HSE06 predicts that Ga1 Ge2 Na5 (P2_1/m, No. 11) has a theoretical Eg of 0.40 eV.
the study of a defect in DD-RSH-CAM (with r²SCAN+rVV10's lattice and size correction) gives Ag on Mg's site in Mg2CdSeS2 (Cmc21) a donor level below the CBM (DD-RSH-CAM) of 3.45 eV, a DD-RSH-CAM acceptor ionisation energy of the defect, measured from the valence band edge of 1.42 eV and a DD-RSH-CAM depth of the defect's deepest level from the nearer band edge of 1.42 eV.
HSE06 with spin-orbit coupling where it matters, averaged at 300 K, over all directions gives Cd1 Cu2 Ge1 S2 Te2 (C2, No. 5) a direction-averaged hole mass from HSE06 of 0.44 m_0.
r²SCAN+rVV10 predicts that the (114) Bi8 La4 Pd3 surface (P-4m2, No. 115) has an E_surf of 0.91 J/m^2.
r²SCAN+U gives Ca3 Co16 Ga1 O32 (P1, No. 1) a site magnetic moment (max.) of 1.85 μB and a μ_0M_s of 0.00 T.
r²SCAN+U+rVV10 predicts that Cu2 Mo1 O7 Se1 (P2_1/c, No. 14) has a formation energy per atom of -1.23 eV per atom.
RPBE predicts that the (100) surface of Fe3Sn7 (Im-3m) (remark: relaxed again into space group I4/mmm) has a COOH adsorption energy (RPBE) of -0.42 eV, a HCOO adsorption energy (RPBE) of -1.08 eV and an E_ads(COOH) − E_ads(HCOO) (RPBE) of 0.653 eV.
r2SCAN gives Co13 Cu2 (P-1, No. 2) a minimum swap energy ΔE_swap over pairs of unlike atoms of -0.11 eV.
r2SCAN predicts that Cu8 Ni1 (I4/mmm, No. 139) has a total magnetic moment per atom of 0.00 μB per atom.
r2SCAN gives the (105) surface of Mg2PdCd2 (I4/mmm) a workfunction of 4.08 eV.
r2SCAN predicts that Au4 Ge4 Sr3 (Immm, No. 71) has an atomic volume of 23.5 A^3/atom.
r²SCAN+rVV10 gives Al1 C2 Th2 (I4/mmm, No. 139) a ρ_calc of 9.24 g/cc, an energy relative to competing phases of -18 meV per atom, an atomization energy per atom of 6.85 eV per atom and a N(EF) of 0.34 per eV per atom.
r2SCAN predicts that Cu47 Rh1 Sn16 (Cm, No. 8) has a B0 of 125 GPa.
HSE06 gives Al1 B2 O6 Sb1 (C2, No. 5) a theoretical Eg of 5.57 eV.
r2SCAN predicts that the (0001) O15 Sr5 Ta4 surface (P-3m1, No. 164) has an E_surf of 0.95 J/m^2.
r²SCAN+rVV10 predicts that the (100) La2 Pb1 Se4 surface (I-42d, No. 122) (remark: may be polar) has an E_surf of 0.80 J/m^2.
the RPA on formation and cohesion (on r²SCAN's orbitals) predicts that As2 Mg1 Ni5 (Immm, No. 71) has a RPA cohesive energy of 3.79 eV per atom.
PBEsol ΔSCF, scaled to measurement gives Hf3 Lu4 O12 (P-1, No. 2) (site: Lu3) an estimated E_abs (Ce³⁺, lowest 4f→5d) of 2.85 eV.
r2SCAN predicts that the (331) Ta1 Tc2 Ti1 surface (Fm-3m, No. 225) has an E_surf of 3.17 J/m^2.
r2SCAN predicts that Co2 Ti3 (P4/mmm, No. 123) has a shear modulus of 78 GPa and a Young's modulus E of 199 GPa.
DD-r²SCANH with spin-orbit coupling gives Be2 Te3 Zn1 (Cc, No. 9) an offset of the lowest direct gap above the band gap computed with DD-r²SCANH of 0.50 eV.
r2SCAN predicts that O8 Ti5 (P1, No. 1) has a ρ_calc of 4.48 g/cc, an energy relative to competing phases of 16 meV per atom, an atomization energy per atom of 6.74 eV per atom and a N(EF) of 0.27 per eV per atom.
Experimentally, LiAlO2 (R-3m) has a density of 3.4 g/cm³ (α, theoretical density). r2SCAN gives layered α-LiAlO2 a ρ_calc of 3.43 g/cc, an energy relative to competing phases of -86 meV per atom and an atomization energy per atom of 5.68 eV per atom.
In the lab, Ge1 Hf1 Te4 (Cmc21) shows a band gap of 0.6 eV (UV-vis-NIR absorption). HSE06 predicts that Ge1 Hf1 Te4 (Cmc2_1, No. 36) has a theoretical Eg of 0.68 eV.
r2SCAN gives the (11-21) C40 TaSi2 surface a DFT-r2SCAN adsorption energy of atomic hydrogen of -0.33 eV, an OH adsorption energy (r2SCAN) of -1.685 eV and an E_ads(H) − E_ads(OH) (r²SCAN) of 1.36 eV.
DD-RSH-CAM predicts that O5 Sc2 Si1 (C2/c, No. 15) has a theoretical DD-RSH-CAM minimum direct gap minus fundamental gap of 0.11 eV.
r²SCAN, against HSE06's band edges predicts that chromium replacing bismuth in Bi1 Ga2 S4 (P4/nnc, No. 126) has an acceptor level above the VBM of 2.16 eV and a depth ΔE of the deepest defect level from the closer of Ec and Ev of 1.14 eV.
DD-RSH-CAM, as a correction to r²SCAN gives the (010) Al1 In2 P3 surface (Imm2, No. 44) (against: InP) a DD-RSH-CAM ionization potential of 5.74 eV and a DD-RSH-CAM electron affinity of 3.52 eV.
r2SCAN predicts that a neutral oxygen vacancy defect in Al1 Bi2 Fe1 O6 (Pc, No. 7) has a net moment change per monovacancy (ΔM_vac) of 0.00 μB.
the study of doping limits (r²SCAN+rVV10, against HSE06's band edges) predicts that Mg1 S5 Zn4 (P3m1, No. 156) has an upper limit of the Fermi level under n-type doping, measured down from the CBM of 0.25 eV and a p-type pinning energy relative to the VBM of -0.12 eV.
r2SCAN predicts that the (111) surface of U2Ru2Sn (P4/mbm) has a workfunction of 3.45 eV.
r2SCAN gives Al5 Pt1 Y1 (P4/mmm, No. 123) a ρ_calc of 5.47 g/cc, an energy relative to competing phases of 60 meV per atom, an atomization energy per atom of 4.64 eV per atom and a N(EF) of 0.30 per eV per atom.